First-principles data

At the r2SCAN level, Bi1 Cu3 Se4 [C2/m] shows a volume per atom of 20.5 A^3/atom.
According to HISS, rutile SnO$_2$ [P4$_2$/mnm] (-0.8% [110] uniaxial strain) has a volume per atom of 11.7 A^3/atom. Experimentally, unstrained SnO2 (P42/mnm) has a volume of 11.92 Å³/atom (diffraction).
According to PET-OMAD-S (machine-learned potential), Cs2 K1 Rb1 S6 [Cm] has a volume per atom of 30.1 A^3/atom.
According to r2SCAN+rVV10, CoI3 [C2/m] has a volume per atom of 31.1 A^3/atom.
At the Stillinger-Weber (force field) level, Hg2 S5 Se2 Zn5 [R3m] ((0001)-plane biaxial strain: -0.8%) shows a volume per atom of 22.0 A^3/atom.
At the SevenNet-0 (machine-learned potential) level, Hg2 Mg2 S1 Se3 [Pm] shows a volume per atom of 28.0 A^3/atom.
At the r2SCAN level, Li2 Mn1 Se4 Zr1 [P2/m] (ferromagnetic) shows a volume per atom of 20.5 A^3/atom.
According to vdW-DF2, Hf2 N1 Zr1 [P4/nmm] has a volume per atom of 18.4 A^3/atom.
According to PBEsol, La5TiSe4 [I4/m] has a volume per atom of 27.8 A^3/atom.
At the PBEsol level, FeGe4S2Te3 [Cm] shows a volume per atom of 21.9 A^3/atom.
At the MACE-MPA-0 (machine-learned potential) level, O3 Ru1 Sr1 [Pnma] shows a volume per atom of 12.5 A^3/atom. In the lab, O3 Ru1 Sr1 (Pnma) shows a volume of 12.08 Å³/atom (diffraction).
According to r2SCAN, Fe3 Sn1 Y3 [Cmcm] (remark: doubtful) has a volume per atom of 21.7 A^3/atom.